Calculated properties

At the r²SCAN level, Pb2ZrTiO6 in P4/mmm (remark: doubtful: it includes the strain energy of another functional's geometry) shows a formation energy of -2.62 eV per atom. According to DFT-LDA, ordered KCd0.5Zn0.5As in P-6m2, no. 187 has a formation energy of -0.41 eV per atom. At the DFT-LDA level, Fe3Pd intermetallic in R-3m, no. 166 shows a formation energy of 0.17 eV per atom. At the GGA-PBE level, PdIrSi in P-62m shows a formation energy of -0.53 eV per atom. According to GGA-PBE, Ca3P2As4I4 in P3m1, no. 156 has a formation energy of -0.28 eV per atom. According to PBE+D3(BJ), NbSnTe4 (niobium tin telluride) in P-3m1, no. 164 has a formation energy of -0.21 eV per atom. According to PET-MAD-S 1.6 (machine-learned potential), AlCl3 (aluminum chloride) in Cmcm, no. 63 has a formation energy of -1.63 eV per atom. When AlCl3 (C2/m) is measured, the formation enthalpy is -706 kJ/mol (298 K). At the r²SCAN level, anatase-type IrO2 shows a formation energy of -0.63 eV per atom. In the lab, IrO2 (P42/mnm) shows a formation enthalpy of -242 kJ/mol. According to DFT-LDA, SnTiS2Se2 in P3m1, no. 156 (remark: doubtful: it includes the strain energy of another functional's geometry) has a formation energy of -0.63 eV per atom. According to WC, Ca3Hf3Ge2C2 in P-4m2, no. 115 (remark: doubtful: it includes the strain energy of another functional's geometry) has a formation energy of -0.29 eV per atom. At the SevenNet-l3i5 (machine-learned potential) level, In2Ga3AlAs6 in P3m1 shows a formation energy of -0.31 eV per atom. At the PBE+U level, BaScCoF7 (barium scandium cobalt fluoride) in C2/c, no. 15 shows a formation energy of -3.66 eV per atom. According to GGA-PBE, Tb2MnGe2 (terbium manganese germanide) in C2/m, no. 12 has a formation energy of -0.68 eV per atom. At the r²SCAN level, rock-salt BaS in Fm-3m, no. 225 shows a formation energy of -2.45 eV per atom. Measurements on it find a formation enthalpy of -2.384 eV/atom (298 K, tabulated standard enthalpy). At the rSCAN level, HfWTi2Si4 in Pm (remark: doubtful: it includes the strain energy of another functional's geometry) shows a formation energy of -0.59 eV per atom. According to DFT-LDA, Pb3Hf2S7 in I4/mmm (remark: doubtful: it includes the strain energy of another functional's geometry) has a formation energy of -1.11 eV per atom.